Calculated properties

| crystal | symmetry | system | theory | remark | result | measured |
|---|---|---|---|---|---|---|
| MoNa3Cl6 | P-31c | neutral vacant Na site (VNa) (site 2 of 2), 40 atoms/cell | DSH | - | calculated largest energy gap near the Fermi level 3.128 eV; calculated energy of the lowest unoccupied state relative to the highest occupied state 0.482 eV; M_tot per cell 11 Bohr magnetons; maximum site-projected spin moment 2.395 Bohr magnetons | - |
| beta-Ca3N2 | - | Ca-site Ag (AgCa), 1/18 substitution | DFT-HSE06 | - | calculated largest energy gap near the Fermi level 1.220 eV; calculated energy of the lowest unoccupied state relative to the highest occupied state 0.000 eV; M_tot per cell 1 Bohr magnetons; maximum site-projected spin moment 0.271 Bohr magnetons | undoped Ca3N2 (α, anti-bixbyite, Ia-3): band gap 1.55 eV |
| In2Ga4BP7 | Cm | neutral Ga-on-In antisite (site 1 of 2), 28-atom cell | r2SCANh | - | calculated largest energy gap near the Fermi level 1.572 eV; calculated energy of the lowest unoccupied state relative to the highest occupied state 1.572 eV | - |
| Mg3CdZn2Se6 | Cm | neutral Mg vacancy (site 1 of 3), 36-atom cell | DD-r2SCANH | - | calculated largest energy gap near the Fermi level 2.217 eV; M_tot per cell 2 Bohr magnetons; maximum site-projected spin moment 0.367 Bohr magnetons | - |
| Al2Ga5Sb7 | Cm | - | HISS+SOC | - | calculated largest energy gap near the Fermi level 1.066 eV; calculated energy of the lowest unoccupied state relative to the highest occupied state 1.066 eV | - |
| α-GeTe | R3m | Zn substituting for Ge, 1 in 16 | AM05 | - | calculated largest energy gap near the Fermi level 0.525 eV; calculated energy of the lowest unoccupied state relative to the highest occupied state 0.525 eV | undoped GeTe (R3m): optical gap 0.5 eV |
| Ba2P7I | P21/m | neutral vacant P site (VP) (site 5 of 5), 40 atoms/cell | GW (G0W0@r2SCAN) | - | calculated largest energy gap near the Fermi level 1.367 eV; calculated energy of the lowest unoccupied state relative to the highest occupied state 1.367 eV | - |
| Cr2CaO6 | C2/m | - | HSE12 | doubtful | calculated largest energy gap near the Fermi level 2.889 eV | - |
| Bi2Sr5O2 | P4/mmm | Sr-site Sc (ScSr) (12-fold site), 1/20 substitution | DFT-HSE06 | doubtful: the moment doesn't fit the electron count, so bands are partly filled on this k-mesh | calculated largest energy gap near the Fermi level 0.858 eV; calculated energy of the lowest unoccupied state relative to the highest occupied state 0.000 eV; M_tot per cell 0.750 Bohr magnetons; maximum site-projected spin moment 0.346 Bohr magnetons | - |
| Li2ZnGeSe4 | Pc | Sb substituting for Se (site 3 of 4), 1 in 16 | r2SCAN+rVV10 | - | calculated largest energy gap near the Fermi level 0.794 eV; calculated energy of the lowest unoccupied state relative to the highest occupied state 0.794 eV | undoped Li2ZnGeSe4 (monoclinic, Pc): band gap 1.86 eV |
| argutite (GeO2) | - | Ge-site Mo (MoGe), 1/8 substitution | DD-RSH-CAM | - | calculated largest energy gap near the Fermi level 3.584 eV; calculated energy of the lowest unoccupied state relative to the highest occupied state 3.584 eV; M_tot per cell 2 Bohr magnetons; maximum site-projected spin moment 1.270 Bohr magnetons | undoped GeO2 (rutile, P42/mnm): band gap 4.6 eV |
| pyroxene-type GaBiO3 | - | - | DFT (LDA) | - | calculated largest energy gap near the Fermi level 1.854 eV; calculated energy of the lowest unoccupied state relative to the highest occupied state 1.854 eV | - |
| CaC2-type BaO2 | - | O-site Si (SiO), 1/16 substitution | DD-RSH-CAM | doubtful | calculated largest energy gap near the Fermi level 2.866 eV | - |
| perovskite TiCaO3 | Pnma | Ca-site Mg (MgCa), 1/8 substitution | r2SCAN+SOC | - | calculated largest energy gap near the Fermi level 2.891 eV; calculated energy of the lowest unoccupied state relative to the highest occupied state 2.891 eV | undoped TiCaO3 (perovskite, Pnma): band gap 3.56 eV |
| ordered Mg0.5Cd0.25Zn0.25O | P4/mmm | neutral vacant Zn site (VZn), 32 atoms/cell | MS0 | doubtful: the moment doesn't fit the electron count, so bands are partly filled on this k-mesh | calculated largest energy gap near the Fermi level 1.521 eV; calculated energy of the lowest unoccupied state relative to the highest occupied state 0.000 eV | - |
| BSiPN4 | R3 | neutral F interstitial (F_i), 49 atoms/cell | DFT-HSE06 | - | calculated largest energy gap near the Fermi level 5.523 eV; calculated energy of the lowest unoccupied state relative to the highest occupied state 0.000 eV | - |
| Rb3KZn2Ge2 | Pm | neutral Ge vacancy (site 2 of 2), 32-atom cell | DD-r2SCANH | doubtful | calculated largest energy gap near the Fermi level 0.685 eV; calculated energy of the lowest unoccupied state relative to the highest occupied state 0.685 eV | - |
| ilmenite-type TiMgO3 | - | - | HSE03 | - | calculated largest energy gap near the Fermi level 5.099 eV; calculated energy of the lowest unoccupied state relative to the highest occupied state 5.099 eV | band gap 3.7 eV (geikielite) |
| SrBi2O4 | C2/m | - | HSE06+D3(BJ) | - | calculated largest energy gap near the Fermi level 3.977 eV; calculated energy of the lowest unoccupied state relative to the highest occupied state 3.977 eV | - |
| Sn6SiO8 | I-4m2 | Sn-site Bi (BiSn), 1/12 substitution | DFT-HSE06 | doubtful: a hybrid seldom loses a moment, so this one has probably kept a false state from its start | calculated largest energy gap near the Fermi level 0.989 eV; calculated energy of the lowest unoccupied state relative to the highest occupied state 0.000 eV; M_tot per cell 0.000 Bohr magnetons; maximum site-projected spin moment 0.000 Bohr magnetons | - |
| Ba2ZnO3 | C2/c | S substituting for O (site 3 of 4), 1 in 12 | DFT-PBEsol | - | calculated largest energy gap near the Fermi level 2.799 eV; calculated energy of the lowest unoccupied state relative to the highest occupied state 2.799 eV | - |
| SnMgF6 | R-3 | Sn-site Bi (BiSn), 1/4 substitution | DSH | doubtful | calculated largest energy gap near the Fermi level 4.870 eV | - |
| chalcopyrite CuBSe2 | I-42d | Cu-site P (PCu), 1/8 substitution | vdW-DF3-opt2 | doubtful | calculated largest energy gap near the Fermi level 0.832 eV | - |
| Al2BAs3 | Imm2 | neutral native B interstitial (B_i), 30 atoms/cell | DFT-HSE06 | - | calculated largest energy gap near the Fermi level 1.013 eV; calculated energy of the lowest unoccupied state relative to the highest occupied state 0.000 eV | - |
| LaTl2BiSe4 | P2/m | neutral Bi-on-Tl antisite (site 1 of 2), 32-atom cell | DFT-HSE06 | - | calculated largest energy gap near the Fermi level 0.601 eV; calculated energy of the lowest unoccupied state relative to the highest occupied state 0.000 eV | - |
| Al3In4P2As5 | Cm | - | DFT-r2SCAN | - | calculated largest energy gap near the Fermi level 0.948 eV; calculated energy of the lowest unoccupied state relative to the highest occupied state 0.948 eV | - |
| ordered Sr0.5Ca0.5MoO4 | I-4m2 | neutral native Sr interstitial (Sr_i), 36 atoms/cell | optB88-vdW | - | calculated largest energy gap near the Fermi level 3.562 eV; calculated energy of the lowest unoccupied state relative to the highest occupied state 0.071 eV | - |
| clinopyroxene MgGeO3 | C2/c | Ge-site Ru (RuGe), 1/8 substitution | DFT-HSE06 | - | calculated largest energy gap near the Fermi level 2.779 eV; calculated energy of the lowest unoccupied state relative to the highest occupied state 2.779 eV | undoped MgGeO3 (Pbca): optical gap 5.68 eV (polycrystal, 295 K, diffuse reflectance) |
| AlB4P3As2 | R3m | As-site N (NAs) (4-fold site), 1/14 substitution | GW (G0W0@r2SCAN) | - | calculated largest energy gap near the Fermi level 0.808 eV; calculated energy of the lowest unoccupied state relative to the highest occupied state 0.808 eV | - |
| In5AgS4Se4 | P-42m | neutral vacant In site (VIn) (next to 4 S), 28 atoms/cell | HISS | doubtful: the run may have ended in a false, metastable or unconverged electronic or spin state | calculated largest energy gap near the Fermi level 1.361 eV; M_tot per cell 1 Bohr magnetons; maximum site-projected spin moment 0.204 Bohr magnetons | - |
| SnMgPAs | I212121 | Mg-site Ca (CaMg), 1/10 substitution | AM05 | - | calculated largest energy gap near the Fermi level 0.967 eV; calculated energy of the lowest unoccupied state relative to the highest occupied state 0.967 eV | - |
| 1T-PtS2 | P-3m1 | - | rSCAN | - | calculated largest energy gap near the Fermi level 0.821 eV; calculated energy of the lowest unoccupied state relative to the highest occupied state 0.821 eV | band gap 0.95 eV (layer-type structure) |